YSc₂Al₂N₅ (yttrium scandium aluminum nitride) in No. 8; r2SCAN; volume 10.9 Å3/atom
LiSrZnF6 in P312, +0.75% biaxial strain in the (0001) plane; PBEsol; volume 13.4 Å3/atom
V₄SiC₂S in No. 187; PBEsol; volume 11.0 Å3/atom
Ru-Ni compound Ru₅Ni in No. 123; r2SCAN; volume 13.1 Å3/atom
RbHS in No. 11; optB88-vdW; volume 25.6 Å3/atom
Sr2SBr2 in R-3m; optB86b-vdW; volume 32.3 Å3/atom
KCuC2 in P42/mmc; LDA (remark: doubtful: it relaxed to a cell whose proportions differ from the given one's by over 8%); volume 20.4 Å3/atom; vs observed: volume 22.92 Å³/atom (diffraction)
BaSe₂S in No. 113, uniaxially strained by -2% along [100]; HSE06; volume 28.0 Å3/atom